Ga4Sb2S9 in P2_1/m, No. 11 by DD-RSH-CAM with spin-orbit coupling → calculated excess of the smallest direct bandgap over the fundamental bandgap at the DD-RSH-CAM level 0.19 eV
InNb4C2As in P-6m2, No. 187 by r2SCAN → calculated electronic band gap 0.0 eV
WZn3N4 in Pmn2_1, No. 31, without spin polarization by r2SCAN → calculated electronic band gap 3.0 eV; vs experiment: WZn3N4 (Pmn21): band gap 4.0 eV (powder, diffuse reflectance)
Mg2SrSb2 in P-3m1, No. 164 by r2SCAN+rVV10 → shear modulus G 30 GPa, Young's modulus of elasticity 72 GPa
P in C2/m, No. 12, (201) facet by r2SCAN+rVV10 → surface energy 0.2 J m⁻²
Gd(SO4)F in P21/c by r2SCAN → shear modulus G 40 GPa, Young's modulus of elasticity 107 GPa
SnCa16Ge15N32 in I-4, No. 82 by r2SCANh → volume 13 A^3/atom
Pt4Rh4Cr in I4/mmm, No. 139 by r2SCAN → ΔEf -0.2 eV per atom
VHfGe in I4/mmm, No. 139 by PBEsol → compression modulus 167 GPa
PtMg2Ge in P6_3/mmc, No. 194 by r2SCAN → ΔEf -0.6 eV per atom
Fe7Au in Im-3m by r2SCAN → ρ 9.63 g/cm3, energy above the lowest-energy combination of other phases 76 meV/atom, atomisation energy per atom 4.43 eV per atom, density of states at the Fermi level 0.64 per eV per atom
Sn3Ba2O8 in C2/m, No. 12 by G0W0 with spin-orbit coupling → calculated electronic band gap 4.4 eV
Ni5GeSi in P6_3cm, No. 185 by r2SCAN → magnetization M 0.0 μB/atom
Ru3LuB2 in P6/mmm, No. 191 by PBEsol → shear modulus G 118 GPa, Young's modulus of elasticity 305 GPa
Ca2PF in R-3m, No. 166 by r2SCAN → ρ 2.59 g/cm3, energy above the lowest-energy combination of other phases 214 meV/atom, atomisation energy per atom 4.32 eV per atom
Y5S7 in C2/m, No. 12 by r2SCAN → volume 23 A^3/atom